{"formula": "In6GaP6Sb", "sg": "R3m", "xc": "r²SCAN", "cell volume per atom [Å3/atom]": 26.2}
{"formula": "AlGa2BN4", "sg": "Pm", "xc": "r²SCAN", "cell volume per atom [Å3/atom]": 9.7}
{"formula": "ordered Zr0.5Ti0.5PdSi2", "sg": "Pm", "xc": "GGA-PBEsol", "cell volume per atom [Å3/atom]": 15.2}
{"formula": "tristrontium aluminate", "sg": "I4/mmm", "case": "ε_biax = -1.2% in the (100) plane", "xc": "GGA-PBEsol", "cell volume per atom [Å3/atom]": 12.6}
{"formula": "CoCuCl3Br", "sg": "P1", "xc": "PET-OMat-S (machine-learned potential)", "cell volume per atom [Å3/atom]": 28.1}
{"formula": "NbMo2CrN4", "sg": "P3m1", "xc": "MACE-MPA-0 (machine-learned potential)", "cell volume per atom [Å3/atom]": 9.9}
{"formula": "Ba2Se3", "sg": "P-1", "xc": "r2SCANh", "cell volume per atom [Å3/atom]": 34.2}
{"formula": "Cu3Au-type Ni3Pt", "xc": "TM", "cell volume per atom [Å3/atom]": 11.7}
{"formula": "beta-mercury(II) sulfide", "case": "-2.4% uniaxial deformation along [111]", "xc": "Stillinger-Weber (force field)", "cell volume per atom [Å3/atom]": 24.9, "measured": "unstrained HgS (F-43m): volume = 25.05 Å³/atom (diffraction)"}
{"formula": "indium gallium aluminum antimonide InGaAlSb3", "sg": "Cm", "case": "+3% uniaxial deformation along [001]", "xc": "HSE", "cell volume per atom [Å3/atom]": 31.3}
{"formula": "intermetallic Y2CoNi", "sg": "P4/mmm", "xc": "r²SCAN", "cell volume per atom [Å3/atom]": 19.3}
{"formula": "yttrium zirconium bismuth antimonide Y2Zr2BiSb", "sg": "I4mm", "xc": "r²SCAN", "cell volume per atom [Å3/atom]": 26.0}
{"formula": "intermetallic Mg4IrAuIn2", "sg": "P-6m2", "xc": "GGA-PBEsol", "cell volume per atom [Å3/atom]": 19.8}
{"formula": "Cu2SiSeS2", "sg": "Cc", "xc": "HSE", "cell volume per atom [Å3/atom]": 18.8}
{"formula": "Zr2TiPtS8", "sg": "P2/m", "case": "+3.6% uniaxial strain along [010]", "xc": "HSE06+D3", "cell volume per atom [Å3/atom]": 21.6}
{"formula": "Sr2As2O2Se3", "sg": "C2/m", "xc": "HSE", "cell volume per atom [Å3/atom]": 22.3}